DFT results

[r²SCAN] BaS3V [Cc, no. 9], (010) face, outermost layer S, subsurface Ba, from the bulk band edges: electron affinity = 3.24 eV
[HSE] CrN2 [P63/mmc], (0001) surface, ending in N over Cr, from the bulk band edges: electron affinity = 6.45 eV
[r²SCAN] Cu2GaBSe4 [I-4], (110) surface, ending in CuBSe2 over Se, from the bulk band edges: electron affinity = 3.89 eV
[r²SCAN+U] fenaksite (FeKNaO10Si4), (01-1) face, outermost layer O, subsurface Fe, from the bulk band edges: electron affinity = 1.56 eV
[r²SCAN] S5SnSr2 [P21212, no. 18], (041) face, outermost layer S (out of SnS5), subsurface Sr4S3, 2 S, SnS4 (out of SnS5) and Sn, from the bulk band edges: electron affinity = 3.99 eV
[r²SCAN+rVV10] O9S2W [P21/c, no. 14], (100) face, outermost layer O, subsurface O, from the bulk band edges: electron affinity = 5.20 eV
[HSE] ordered In0.25Al0.75As [P-43m, no. 215], (100) face, outermost layer Al (out of InAl), subsurface 2 As, from the bulk band edges: electron affinity = 3.95 eV
[r²SCAN] Ba4N4Zr [P-1, no. 2], (-113) face, outermost layer BaN, subsurface Ba2ZrN2, BaN and BaN, from the bulk band edges: electron affinity = 0.70 eV
[r²SCAN+rVV10] La3Au3Bi4 [I-43d], (110) surface, ending in 2 Bi over LaAu, from the bulk band edges: electron affinity = 4.19 eV
[HSE] IrSiTe [P21/c], (100) surface, ending in Te over Ir, from the bulk band edges: electron affinity = 3.95 eV
[r²SCAN] CaZn3(CO3)4 [R32], (10-11) surface, ending in 2 O over Zn, from the bulk band edges: electron affinity = 2.53 eV
[r²SCAN] Gd2O15W4 [P-1, no. 2], (001) face, outermost layer 2 O, subsurface 2 W, from the bulk band edges: electron affinity = 5.49 eV
[r²SCAN] zircon-type BiO4V, (100) face, outermost layer O, subsurface BiVO2, from the bulk band edges: electron affinity = 4.79 eV
[r²SCAN] AlGeO5Y [Pbam, no. 55], (100) face, outermost layer 2 O, subsurface Ge, 2 O, Y and Al2O2, from the bulk band edges: electron affinity = 3.17 eV
[r²SCAN] O19Y2Zr8 [P-4m2, no. 115], (001) face, outermost layer O, subsurface Zr, O, O and Y, from the bulk band edges: electron affinity = 5.05 eV
[r²SCAN] zinc-blende CdS [F-43m], (100) surface, ending in half a plane of Cd over S, from the bulk band edges: electron affinity = 4.29 eV; vs experiment: CdS (P63mc): electron affinity = 4.66 eV (photoemission ionisation energy minus band gap)